1. α-NiS [P63/mmc], started as P-3m1: PBE DOS within ~0.2 eV of EF 0.668 states/eV per atom, Fermi velocity averaged over the Fermi surface 3.310 10⁵ m/s
2. WMoN2 [Imm2], +1% uniaxial deformation along [100]: PBEsol (remark: doubtful: the average over energy may be far from the value at the Fermi level itself, and can even change the other way) DOS within ~0.2 eV of EF 0.421 states/eV per atom
3. Al4N2PAs [I-42m]: r2SCAN DOS within ~0.2 eV of EF 0.123 states/eV per atom
4. B2 RhFe [Pm-3m]: SCAN DOS within ~0.2 eV of EF 0.779 states/eV per atom, Fermi velocity averaged over the Fermi surface 3.260 10⁵ m/s, DOS spin polarization near EF -80.91 %, maximum local spin moment 3.377 μB; vs lab value: ordered moment = 3.3 μB (for Fe, in the antiferromagnetic phase, by neutron diffraction)
5. NiAs-type PtSb, biaxially strained by +2% in the (11-20) plane, cell otherwise fixed: LDA (VWN) DOS within ~0.2 eV of EF 0.515 states/eV per atom
6. Cd2Sn2S3Te [Pmmm], at 1 GPa: WC DOS within ~0.2 eV of EF 0.194 states/eV per atom
7. niobium nitride [Fm-3m]: LDA (VWN) DOS within ~0.2 eV of EF 0.478 states/eV per atom
8. MoNiCuAl [Pmmm], (001) biaxial strain, ε = +1%: AM05 DOS within ~0.2 eV of EF 1.068 states/eV per atom, Fermi velocity averaged over the Fermi surface 2.495 10⁵ m/s
9. GeSi3C3Sn [P3m1], uniaxial strain ∥ [11-20]: +1.6%, transverse dimensions constant: PBE DOS within ~0.2 eV of EF 0.122 states/eV per atom, elastic strain energy 2.500 meV per atom, longitudinal stress in uniaxial tension (+) or compression (−) 3.637 GPa
10. AuSbS2 [P4mm], +2.4% uniaxial strain along [110]: r2SCAN+D3(BJ) DOS within ~0.2 eV of EF 0.220 states/eV per atom, Fermi velocity averaged over the Fermi surface 10.91 10⁵ m/s
11. PtNi4 [R-3m]: PW91 DOS within ~0.2 eV of EF 1.649 states/eV per atom, DOS spin polarization near EF -77.45 %, maximum local spin moment 0.737 μB
12. TiWZn6 [P4/mmm], (001) biaxial strain, ε = +2%: vdW-DF2 DOS within ~0.2 eV of EF 0.430 states/eV per atom, elastic strain energy 5.697 meV per atom, mean biaxial stress (tension positive) 2.947 GPa